DFT results

crystal, space group, system, theory, result, measured
Cs3BAs2, Immm, -, DFT-PBE, ρ_calc 3.70 g/cm³; ΔE vs. competing phases 13 meV per atom; E_coh per atom 2.75 eV/atom, "Cs3BAs2 (monoclinic): density = 3.929 g/cm³ (single crystal, X-ray density)"
NiSe6I2, P-1, -, DFT-HSE06, calculated energy gap 1.41 eV, -
distorted infinite-layer FeCaO2, -, -, "r2SCAN linear response, Monte Carlo", linear-response Néel temperature TN 402 K, Néel temperature = 420 K
Mn3Mg2O8, R-3m, -, r2SCAN+U, ρ_calc 4.30 g/cm³, -
AlSiCN, P3m1, -, HSEsol, calculated energy gap 3.40 eV, -
K3La2Ir2O12, P-4, -, DFT-r2SCAN, formation energy per atom -1.71 eV/atom, -
LiNbO3-type ReLiO3, -, -, DFT-HSE06, calculated energy gap 0.40 eV, -
ThSr2F8, I4/mmm, ISPIN = 1, r2SCAN+rVV10, ρ_calc 4.87 g/cm³; E_coh per atom 5.90 eV/atom, -
rhombohedral FeBiO3, -, -, DFT-r2SCAN, ρ_calc 8.34 g/cm³; ΔE vs. competing phases 8 meV per atom; E_coh per atom 4.57 eV/atom, "density = 8.33 g/cm³ (rhombohedral R3c, powder, X-ray density, XRD Rietveld)"
Pd6GdLa, Fm-3m, -, DFT-r2SCAN, ρ_calc 10.81 g/cm³; ΔE vs. competing phases -1 meV per atom; E_coh per atom 4.91 eV/atom; total density of states (TDOS) at EF 0.24 per eV per atom, -
Fe3CoLi2O6, C2/m, transition: Curie, "r2SCAN+U fit to orders, Monte Carlo", TC from Jij fitted to energies of spin configurations 196 K, -
AlPO4, C222, -, DFT-r2SCAN, volume 22.5 Å³/atom, AlPO4 (P3121): volume = 12.86 Å³/atom (diffraction)
ilmenite KSbO3, -, -, optB86b-vdW, volume 15.6 Å³/atom, volume = 15.11 Å³/atom (diffraction)
Mg4SrS5, R-3m, -, DFT-r2SCAN, ρ_calc 2.95 g/cm³; ΔE vs. competing phases 58 meV per atom; E_coh per atom 4.12 eV/atom, -
Bi2LiKTe4, R-3m, -, DFT-HSE06, net magnetic moment μ 0.00 μB/atom, -
NbLuN2, P6_3/mmc, -, DFT-r2SCAN, volume 11.7 Å³/atom, -